Benchmark for Cs3Pb2P7O21 (P-1)

Volume
- calculated, DFT (r2SCAN): 16.44 Å³/atom
- expt.: 16.29 Å³/atom (diffraction)